DFT results

Heusler GaCo₂Fe, uniaxial [111] strain of +1.5% / SCAN+rVV10 / atomic volume 11 Å^3/atom [experiment: unstrained GaCo2Fe (Fm-3m): volume = 11.80 Å³/atom (diffraction)]